Simulation summary

LDA (VWN) gives As2 Cd1 Sn1 (P-4m2) (remark: doubtful: it includes the strain energy of another functional's geometry) a ΔE (vs. I-42d phase) of 21.78 meV atom⁻¹.

HSE06@PBE predicts that CsKGe2Br6 (Pm) (-3% uniaxial strain along [100]) has a calculated band gap of 3.87 eV.

PET-MAD-S 1.6 (machine-learned potential) predicts that P1 W1 (P6_3mc) has a volume of 16.2 Å^3/atom. Measurements on P1 W1 (Pnma) find a volume of 14.39 Å³/atom (diffraction).

SevenNet-l3i5 (machine-learned potential) gives Os (P63/mmc) a lowest zone-centre optic mode frequency (negative when imaginary) of 118.2 cm^-1.

PBE+U predicts that Eu12 Pb1 Rh6 (Im-3) has a volume of 30.6 Å^3/atom.

DFT (PBEsol) gives ScCrH2 (Pmmm) (+1% uniaxial strain along [001]) (remark: without LO-TO splitting) a top zone-centre optical mode of 1453 cm^-1.

DFT (PBE) gives MnTe (I-4m2) a theoretical density of 4.962 g/cm³, an average nearest-neighbour interatomic distance of 2.708 Å, a length of lattice vector a of 4.459 Å, a cell parameter along the c axis of 6.146 Å and a Te-site bond length averaged over the 4 nearest neighbours of 2.708 Å. Measurements on MnTe (α, NiAs type, P63/mmc) find a density of 6.08 g/cm³ (293 K, X-ray unit cell volume).

DFT (PBEsol) predicts that Al2 Ba1 O6 Sn1 (R32) has a theoretical density of 6.090 g/cm³, an average nearest-neighbour interatomic distance of 2.002 Å, a length of lattice vector a of 5.353 Å and a cell parameter along the c axis of 13.38 Å.